Calculated properties

Compound, Space group, Case, Method, Result, experiment
CoPt5Cu4, No. 123, -, r2SCAN, a 2.738 Å; cell length c 17.96 Å; ρ_calc 15.89 g/cm3; average distance from each atom to its closest neighbor 2.634 Å, -
C34H20F4O2, P-1, at 1.5 GPa, r2SCAN+D3(BJ), a 5.900 Å; unit cell dimension b 8.922 Å; cell length c 11.30 Å; ρ_calc 1.662 g/cm3; average distance from each atom to its closest neighbor 1.175 Å; minimum first-shell distance around C 1.076 Å, "C34H20F4O2 (P-1): a = 6.081, b = 9.267 Å (single crystal, 93.1 K, single-crystal X-ray diffraction, on the paper's own axes)"
anti-CdCl2-type Cs2O, R-3m, +1.5% biaxial strain in the (0001) plane, PBEsol, a 4.187 Å; ρ_calc 4.532 g/cm3; average distance from each atom to its closest neighbor 2.837 Å; minimum first-shell distance around O 2.837 Å; maximum distance from O to its first-shell neighbors 2.837 Å, "unstrained Cs2O (R-3m): density 4.68 g/cm³; unstrained Cs2O (anti-CdCl2 type, R-3m): a = 4.256, c = 18.99 Å (single crystal, single-crystal X-ray diffraction)"
Ta2Cr3C2N3, No. 156, -, r2SCAN, a 2.824 Å; cell length c 13.57 Å; ρ_calc 10.34 g/cm3; average distance from each atom to its closest neighbor 2.083 Å; minimum first-shell distance around Ta 2.207 Å; maximum distance from Ta to its first-shell neighbors 2.243 Å, -
Nb6FeBi2, No. 189, -3% biaxial strain in the (11-20) plane, r2SCAN, a 7.431 Å; cell length c 3.370 Å; ρ_calc 10.29 g/cm3; average distance from each atom to its closest neighbor 2.681 Å; maximum distance from Nb to its first-shell neighbors 3.682 Å; perpendicular strain ε⊥ along the (11-20) normal 3.864 %, -
WNi2Si3, No. 26, +0.75% biaxial strain in the (100) plane, r2SCAN, a 3.409 Å; unit cell dimension b 8.707 Å; cell length c 5.222 Å; ρ_calc 8.260 g/cm3; average distance from each atom to its closest neighbor 2.307 Å; minimum first-shell distance around W 2.499 Å, -
Ni4Pt4Cu, No. 139, +1.5% biaxial strain in the (110) plane, PBEsol, a 7.896 Å; cell length c 3.724 Å; ρ_calc 15.44 g/cm3; average distance from each atom to its closest neighbor 2.566 Å; minimum first-shell distance around Cu 2.609 Å; maximum distance from Cu to its first-shell neighbors 2.696 Å, -
rutile MnO2, -, -0.75% biaxial strain in the (001) plane, HSE06, a 4.336 Å; cell length c 2.869 Å; ρ_calc 5.351 g/cm3; average distance from each atom to its closest neighbor 1.865 Å; minimum first-shell distance around Mn 1.865 Å; maximum distance from Mn to its first-shell neighbors 1.875 Å, "unstrained MnO2 (pyrolusite (β, rutile type), P42/mnm): a = 4.39, c = 2.87 Å; unstrained MnO2 (pyrolusite, P42/mnm): density 5 g/cm³ (specific gravity)"
Ta4MoSSe9, No. 160, -, r2SCAN+rVV10, a 3.413 Å; cell length c 96.33 Å; ρ_calc 8.011 g/cm3; average distance from each atom to its closest neighbor 2.564 Å; minimum first-shell distance around S 2.474 Å; maximum distance from S to its first-shell neighbors 2.474 Å, -
Li14Mn2O9, No. 147, -, HSE06, a 5.798 Å; cell length c 7.980 Å; ρ_calc 2.509 g/cm3; average distance from each atom to its closest neighbor 1.889 Å; minimum first-shell distance around O 1.863 Å; maximum distance from O to its first-shell neighbors 2.176 Å, -
Sn5Ge6C, No. 6, -, r2SCAN, a 7.228 Å; unit cell dimension b 4.148 Å; cell length c 10.17 Å; ρ_calc 5.672 g/cm3; average distance from each atom to its closest neighbor 2.443 Å; β angle of the conventional unit cell 90.35 °, -
NaCu2LaP2, No. 164, -, r2SCAN, a 4.056 Å; cell length c 7.992 Å; ρ_calc 5.118 g/cm3; average distance from each atom to its closest neighbor 2.574 Å, -